DFT results

At the PET-OMAD-S (machine-learned potential) level, the (100) surface plane of AgPRb2S4 (No. 2) (film 11.5 angstroms in thickness) shows a surface energy γ of 0.25 J/m².
At the GGA-PBEsol level, substitutional sodium on the magnesium site in CMgN2 (No. 166) (1 of 16 replaced) (remark: doubtful) shows a total spin moment m_s of the cell of 0.352 μ_B and a maximum local spin moment of 0.007 μ_B.
At the r²SCAN level, the (110) surface plane of AuCsTe3U (No. 63) (film 12.5 angstroms in thickness) shows an electron affinity of 4.16 eV.
At the r²SCAN level, substitutional silicon on the arsenic site (next to 1 Al and 3 Ga) in Al2AsGa2N3 (No. 1) (1 of 4 replaced) shows an energy of substitution of 0.94 eV.
According to r²SCAN, a neutral gallium interstitial in AsGa4NP2 (No. 156) (32-atom supercell) (remark: doubtful: a reported test of magnetic order or of stability may not show what is said of it) has a maximum atomic displacement in the host lattice of 1.295 Å.
At the r²SCAN level, substitutional tin on the carbon site in CMnO3 (No. 13) (1 of 6 replaced) (remark: not the ground state) shows a total spin moment m_s of the cell of 30 μ_B and a maximum local spin moment of 4.362 μ_B.
At the r²SCAN level, substitutional selenium on the sulfur site (next to 2 As) in As2S5 (No. 43) (1 of 30 replaced) (remark: doubtful: it includes the strain energy of another functional's geometry) shows an energy of substitution of 0.07 eV.
At the HSE06 level, AsGa7N3Sb3 (No. 1) shows an average distance between Sb and its 4 nearest neighbours of 2.604 Å.
At the r²SCAN level, As8Be2Cd2Pb3Sn (No. 5) shows an average distance between Sn and its 4 nearest neighbours of 2.627 Å and an average distance between Pb and its 4 nearest neighbours of 2.733 Å.
As measured, FeGaMnNi (F-43m) has a saturation moment per atom of 0.8625 μB (5 K, SQUID magnetometry). At the GGA-PBEsol level, FeGaMnNi (No. 216) shows a magnetic moment per atom of 1.00 μB per atom.
At the GGA-PBEsol level, the (110) surface plane of double perovskite CaF6He2Zr (film 12.1 angstroms in thickness) shows a calculated band-gap energy of 5.78 eV.
At the GGA-PBEsol level, a neutral nitrogen interstitial in N3Zr4 (No. 139) (35-atom supercell) shows a near-Fermi-level density of states (DOS, window half-width ≈ 0.4 eV) of 0.406 states/eV per atom.
At the mBEEF level, VGa2 (Fddd) (remark: doubtful: it includes the strain energy of another functional's geometry) shows an E_form of -0.10 eV atom⁻¹.
According to HSE06, N substituting for S (site 2 of 4) in MnSb2S4 (P-1) (1 in 16) (remark: not the ground state) has a total spin moment m_s of the cell of 19 μ_B and a maximum local spin moment of 4.477 μ_B.
According to GGA-PBEsol, the (11-20) surface plane of HgSeSn (No. 156) (film 6.2 angstroms in thickness) has a surface energy γ of 0.26 J/m².
At the GGA-PBEsol level, AgCl3K (No. 15) shows a calculated band-gap energy of 0.00 eV.
According to r2SCAN+rVV10, a neutral indium vacancy defect (site 3 of 7) in As4In7PSb2 (No. 160) (42-atom supercell, referenced to the pure elements) (remark: doubtful: it includes the strain energy of another functional's geometry) has a formation energy of 2.06 eV.
At the WC level, CaMgMo2O8 (No. 89) shows an electron effective mass m* of 1.86 m₀.
At the HSE06 level, substitutional antimony on the calcium site in brownmillerite-type Al2Ca2O5 (1 of 8 replaced) shows a calculated max. energy gap near E_F of 2.375 eV, a calculated E_LUMO − E_HOMO of 1.796 eV and a total spin moment m_s of the cell of 1 μ_B.
As measured, undoped GeSe2 (amorphous) has an optical gap of 2.2 eV (optical absorption). At the r2SCANh level, a neutral selenium antisite on the germanium site in GeSe2 (No. 122) (30-atom supercell) shows a calculated max. energy gap near E_F of 1.719 eV and a calculated E_LUMO − E_HOMO of 1.719 eV.
At the LDA level, Sb substituting for Se (site 3 of 3) in ZrSn2Se6 (P-3m1) (1 in 24) (remark: doubtful) shows an energy of substitution of 1.42 eV.
At the r²SCAN level, Zr6Si2O15F (Cm) (far pair) shows a minimum F–F separation of 4.341 Å.
At the r²SCAN level, FLiNa2Te (No. 123) (remark: doubtful: the cell and its end members may not have kept one structure) shows a Na3TeF–Li3TeF mixing energy (Pm-3m endmembers as reference) of 36.67 meV/atom.
According to HISS, the (010) surface plane of AgBi2ClSe3 (No. 11) (film 6.1 angstroms in thickness) (remark: doubtful: it includes the strain energy of another functional's geometry) has a surface energy γ of 0.42 J/m².
According to GGA-PBEsol, substitutional iridium on the strontium site in cubic perovskite O3SiSr (1 of 8 replaced) (remark: doubtful) has a calculated max. energy gap near E_F of 0.740 eV.
According to LDA, the (11-20) surface plane of C2Sb2Ti3V (No. 156) (film 8.0 angstroms in thickness) (remark: doubtful: it includes the strain energy of another functional's geometry) has a surface energy γ of 2.09 J/m².
At the PET-OMat-S (machine-learned potential) level, Ag2In3Sn2 (C2/m) (remark: without LO-TO splitting) shows a highest phonon wavenumber at q = 0 (without LO–TO splitting) of 135 cm^-1.
According to r²SCAN, AgAu3Pd4Zn2 (No. 38) has an average distance between Ag and its 12 nearest neighbours of 2.889 Å.
At the r²SCAN level, substitutional aluminum on the cadmium site in CdPPt5 (No. 123) (1 of 4 replaced) shows a near-Fermi-level density of states (DOS, window half-width ≈ 0.4 eV) of 0.353 states/eV per atom.
At the r²SCAN level, substitutional bismuth on the tin site in Sn3Ti5 (No. 193) (1 of 12 replaced) shows a lattice parameter along the a axis of 8.056 Å, a lattice constant c of 5.435 Å, a mean dopant–neighbour distance over the 11 closest atoms of 2.964 Å and a per-atom volume change ΔV/V_0 of 0.554 %.
According to HSE06, the (001) surface plane of α-C3Mg2 (film 5.6 angstroms in thickness) has a calculated band-gap energy of 1.43 eV.
At the MACE-MPA-0 (machine-learned potential) level, AlAuY (No. 62) shows a V/N of 21.1 Å³/atom.